We ran r2SCAN+rVV10+SOC on hexagonal As1 Fr1 Sn1 (10-10) (P6_3mc, hexagonal) (t_film = 14.6 Å) (remark: doubtful: it includes the strain energy of another functional's geometry) and found that its specific surface energy is 0.53 J m-2.
When a neutral H interstitial defect in cubic Ba4 Li1 O12 Ta3 (Im-3m, cubic) (vs. pure elements, 40 atoms/cell) is calculated with HSE06 hybrid DFT (remark: doubtful: it includes the strain energy of another functional's geometry), the defect formation energy is 1.70 eV.
When hexagonal As1 Sr1 (11-20) (P-6m2, hexagonal) (t_film = 9.6 Å) is calculated with HSE06 hybrid DFT (remark: doubtful: this k-mesh is coarse for a metal), the IP is 2.53 eV.
When tetragonal Ag1 Sc4 Zn5 (110) (P4/mmm, tetragonal) (t_film = 6.9 Å) is calculated with r2SCAN meta-GGA, the vacuum work function is 3.96 eV.
When orthorhombic erbium chromite (100) (t_film = 5.5 Å) is calculated with MACE-MPA-0 (machine-learned potential), the specific surface energy is 1.51 J m-2.
When Si substituting for B (site 4 of 4) in AlB2P3 (P3m1) (25% Si) is calculated with HSE06 hybrid DFT, the calculated gap between the highest occupied and lowest unoccupied levels is 0.000 eV.
We ran HISS on the (0001) surface of Pt3Te8 (R-3) (10.8 Å film) and found that its calculated bandgap energy is 0.00 eV.
When LaRhAsF (P4/nmm) is calculated with HSE12s, the density of electronic states g(E) within roughly 0.2 eV on either side of the Fermi level is 0.243 states/eV per atom.
We ran MACE-MPA-0 (machine-learned potential) on InGa3N3As (Cm) and found that its θD from elastic constants is 342.7 K.
When monoclinic Al1 Ga1 P1 Sb1 (Pm, monoclinic) is calculated with vdW-DF-C09, the atomic volume is 24.7 Å³ per atom.
When monoclinic Ge4 S1 Se1 Sn4 Te6 (Pm, monoclinic) is calculated with DFT (PBEsol), the crystallographic density Dx is 6.316 g/cm^3, the mean nearest-neighbour (NN) spacing is 2.873 angstrom, the a-axis length is 7.303 angstrom, the cell length b is 4.216 angstrom, the unit-cell parameter c is 14.23 angstrom and the interaxial angle β in the conventional cell is 99.85 °.
Experiment gives ZnTe (P63mc) a band gap of 2.3 eV (nanostructure, micro-photoluminescence of single nanowires at room temperature). When a substitutional Si impurity at the Te site in wurtzite zinc telluride (sublattice concentration 1/18) is calculated with DFT-LDA, the calculated largest gap near EF is 1.220 eV and the calculated gap between the highest occupied and lowest unoccupied levels is 0.000 eV.